First-principles data

Crystal & Symmetry & System & Theory & Result & experiment \\
\hline
Al$_{2}$CaSrO$_{6}$ & P4/mmm, tetragonal & - & PBE & lattice parameter a 5.370 Å; cell length c 3.790 Å & - \\
NbVO$_{4}$ & I4$_{1}$md, tetragonal & - & PBEsol & lattice parameter a 6.627 Å; cell length c 5.889 Å; ρ$_{calc}$ 5.338 g cm⁻³; mean nearest-neighbour distance 1.950 Å; shortest nearest-neighbor distance 1.943 Å & - \\
InGa2N3 & P63mc & Fe substituting for Ga (site 1 of 2), 1 in 12 & PBE & lattice parameter a 3.340 Å; cell length c 16.39 Å; ⟨d⟩ from the doped site to its 4 NNs 2.016 Å; relative change in mean atomic volume 0.102 % & - \\
CuTiSb & P6$_{3}$/mmc, hexagonal & hafnium-on-titanium substitution (HfTi), site fraction 1/12 & PBE & lattice parameter a 4.534 Å; cell length c 5.807 Å; ⟨d⟩ from the doped site to its 14 NNs 3.003 Å; relative change in mean atomic volume 0.845 % & - \\
Pb$_{3}$SnSe$_{4}$ & Pm$\bar{3}$m, cubic & chlorine-on-selenium substitution (ClSe) (next to 6 Pb), 25% Cl doping & PBEsol & lattice parameter a 6.082 Å; ⟨d⟩ from the doped site to its 6 NNs 3.041 Å; relative change in mean atomic volume 0.713 % & - \\
GaInTe$_{2}$ & R$\bar{3}$m, rhombohedral & - & r2SCAN & lattice parameter a 4.281 Å; cell length c 20.98 Å; ρ$_{calc}$ 6.580 g cm⁻³; mean nearest-neighbour distance 3.010 Å; shortest nearest-neighbor distance 2.992 Å & - \\
Hf3ZrMo8 & R3m & - & PBEsol & lattice parameter a 5.307 Å; cell length c 25.99 Å & - \\
simple cubic Ge & - & - & PBE & lattice parameter a 2.709 Å & - \\
Pb$_{2}$SSe & R$\bar{3}$m, rhombohedral & - & PBEsol & lattice parameter a 4.243 Å; cell length c 41.57 Å; ρ$_{calc}$ 8.075 g cm⁻³; mean nearest-neighbour distance 2.990 Å; shortest nearest-neighbor distance 2.961 Å & - \\
Pt2S2SeTe & Pm & As substituting for Te, 12.5% As & PBE+D3(BJ) & lattice parameter a 4.740 Å; unit cell dimension b 3.743 Å; cell length c 6.496 Å; ⟨d⟩ from the doped site to its 3 NNs 2.507 Å; relative change in mean atomic volume -0.707 % & - \\
rutile-type CrO$_{2}$ & - & gallium-on-chromium substitution (GaCr), site fraction 1/8 & r2SCAN & lattice parameter a 4.426 Å; cell length c 2.922 Å; ⟨d⟩ from the doped site to its 6 NNs 1.953 Å; relative change in mean atomic volume 0.462 % & - \\
Hf$_{3}$CN$_{2}$ & P$\bar{3}$m1, trigonal & boron-on-carbon substitution (BC), site fraction 1/4 & LDA & lattice parameter a 3.201 Å; cell length c 7.809 Å; ⟨d⟩ from the doped site to its 6 NNs 2.271 Å; relative change in mean atomic volume 0.964 % & - \\
In$_{2}$Sc$_{2}$YN$_{5}$ & C2/m, monoclinic & - & PBEsol & lattice parameter a 10.68 Å; unit cell dimension b 3.288 Å; cell length c 8.024 Å; ρ$_{calc}$ 6.437 g cm⁻³; mean nearest-neighbour distance 2.263 Å; β (conventional cell) 118.8 degrees & - \\
Hg$_{3}$Ca$_{3}$As$_{2}$P & P3, trigonal & silicon-on-arsenic substitution (SiAs) (next to 6 Ca and 3 Hg), site fraction 1/6 & PBE & lattice parameter a 7.663 Å; cell length c 4.294 Å; ⟨d⟩ from the doped site to its 9 NNs 3.057 Å; relative change in mean atomic volume -0.445 % & - \\
neodymium copper oxide Nd$_2$CuO$_4$ & I4/mmm & - & PBEsol & lattice parameter a 3.892 Å; cell length c 11.75 Å; ρ$_{calc}$ 7.765 g cm⁻³; mean nearest-neighbour distance 2.146 Å; shortest nearest-neighbor distance 1.946 Å & a = 3.9, c = 12.2 Å (T' (214-T'), approximate, rounded value), density 7.3 g/cm³ (tetragonal) \\
MgBaLi$_{2}$AsPO$_{8}$ & P3, trigonal & mercury-on-lithium substitution (HgLi) (site 1 of 2), 25% Hg doping & PBEsol & lattice parameter a 5.222 Å; cell length c 7.233 Å; ⟨d⟩ from the doped site to its 4 NNs 2.546 Å; relative change in mean atomic volume 5.313 % & - \\
In2Ga2S3Se & P3m1 & Zn substituting for In (next to 1 In and 3 Se), under +1.5% of biaxial strain in the (0001) plane, 1 in 8 & PBE+D3(BJ) & lattice parameter a 3.821 Å; cell length c 15.55 Å; ⟨d⟩ from the doped site to its 4 NNs 2.487 Å; relative change in mean atomic volume -2.401 % & - \\
hexagonal Cr$_{2}$N & - & carbon-on-nitrogen substitution (CN) (site 1 of 2), site fraction 1/9 & PBEsol & lattice parameter a 4.731 Å; cell length c 4.354 Å; ⟨d⟩ from the doped site to its 6 NNs 1.915 Å; relative change in mean atomic volume 0.366 % & - \\
Co$_{3}$Ge$_{2}$ & P$\bar{6}$m2, hexagonal & arsenic-on-germanium substitution (AsGe) (8-fold site), site fraction 1/12 & PBE & lattice parameter a 3.930 Å; cell length c 4.869 Å; ⟨d⟩ from the doped site to its 8 NNs 2.507 Å; relative change in mean atomic volume 0.046 % & - \\
GeSi$_{5}$ & P$\bar{3}$m1, trigonal & - & PBE & lattice parameter a 3.907 Å; cell length c 19.09 Å & - \\
WMo3 & R-3m & - & PBEsol & lattice parameter a 8.871 Å; cell length c 2.720 Å & - \\
Sn2SeO3 & R-3m & P substituting for Se, 1 in 4 & r2SCAN & lattice parameter a 6.895 Å; cell length c 15.03 Å; ⟨d⟩ from the doped site to its 3 NNs 2.546 Å; relative change in mean atomic volume 0.490 % & - \\
V$_{2}$MgO$_{6}$ & C2/m, monoclinic & - & r2SCAN & lattice parameter a 9.742 Å; unit cell dimension b 3.449 Å; cell length c 7.011 Å; ρ$_{calc}$ 3.164 g cm⁻³; mean nearest-neighbour distance 1.737 Å; β (conventional cell) 98.10 degrees & a = 9.28, b = 3.501, c = 6.731 Å (powder, X-ray diffraction, on the paper's own axes) \\
In6AsSb5 & P-4m2 & Si substituting for In (site 3 of 3), 1 in 12 & PBE & lattice parameter a 4.636 Å; cell length c 19.50 Å; ⟨d⟩ from the doped site to its 4 NNs 2.675 Å; relative change in mean atomic volume -1.085 % & - \\